First-principles data

HSE06 hybrid DFT predicts that orthorhombic PuSi in Pnma has a magnetic moment per atom of 2.9 μB per atom. Experimentally, PuSi (Pnma) has a saturation moment per atom of 0.165 μB (saturation magnetisation). HISS predicts that TaFe in Pm-3m has a magnetic moment per atom of 0.5 μB per atom. DFT (PBEsol) gives monoclinic YFeF$_{6}$ in C2/m a magnetic moment per atom of 0.6 μB per atom. HSE12s gives zircon-type SmCrO$_{4}$ a magnetic moment per atom of 1.0 μB per atom. TASK predicts that hexagonal Fe$_{6}$SiSnGe in P-6 has a magnetic moment per atom of 1.5 μB per atom. r2SCAN meta-GGA gives the (1 0 0) face of tetragonal VCoPtPd in I-4m2 (7.5 Å thick film) (remark: doubtful: the cells may be in different spin or electronic states, so their differences needn't come from the stated change) a magnetic moment per atom of 0.4 μB per atom. r2SCAN meta-GGA gives the (1 0 0) face of tetragonal NaLi$_{2}$CrO$_{4}$ in I-42m (7.5 Å thick film) a magnetic moment per atom of 0.1 μB per atom. r2SCAN meta-GGA predicts that the (11-20) face of trigonal Mn$_{2}$ZnO$_{6}$ in P-31m (9.6 Å thick film) has a magnetic moment per atom of 0.4 μB per atom.